LDA run on C1 S1 Sc2 in P3m1, (0001) plane strained biaxially by -1.5% finished: calculated smallest valence-to-conduction band gap at the same k-point = 1.139 eV
LDA run on O9 Pb3 Sn1 Ti2 in Pmm2 finished: calculated smallest valence-to-conduction band gap at the same k-point = 2.070 eV
GFN1-xTB (tight binding) run on S1 Se1 Zr1 in C2/m, uniaxial strain ∥ [010]: -0.75% (remark: doubtful: it relaxed to a cell whose proportions differ from the given one's by over 8%) finished: calculated smallest valence-to-conduction band gap at the same k-point = 0.238 eV
r²SCAN+D4 run on ordered In0.75Al0.25N in Pm, (100) plane strained biaxially by -0.75% finished: calculated smallest valence-to-conduction band gap at the same k-point = 0.735 eV
LAK run on Mg1 S2 Se1 Zn2 in P3m1 finished: calculated smallest valence-to-conduction band gap at the same k-point = 2.559 eV
PBE0 run on silicon dioxide in I4/mcm finished: calculated smallest valence-to-conduction band gap at the same k-point = 7.922 eV; vs experiment: SiO2 (P42/mnm): optical gap 8.75 eV (single crystal, 290 K, optical absorption threshold)
HSE06@PBE run on GeSi5N8 in I-4, -0.8% biaxial strain in the (001) plane finished: calculated smallest valence-to-conduction band gap at the same k-point = 5.439 eV
HSE06@PBE run on rock-salt sodium iodide, (001) plane strained biaxially by +2.4% finished: calculated smallest valence-to-conduction band gap at the same k-point = 4.524 eV; vs experiment: unstrained NaI (Fm-3m): band gap 5.89 eV